compound  space group  theory  result  experiment
TiMo2AlC2 MAX phase  -  r²SCAN  lattice constant a 2.987 Å; lattice constant c 18.75 Å; density 6.664 g/cm³; mean distance to the nearest neighbour 2.231 Å  a = 2.997, c = 18.661 Å (powder XRD)
LiCu2Ni  P4/mmm  HSE  density of states within about 0.4 eV of the Fermi level 0.273 states/eV per atom; highest zone-centre vibration of the computed cell 430.8 cm⁻¹; energy of mixing from LiCu3 and LiNi3 in the Pm-3m structure 32.96 meV/atom  -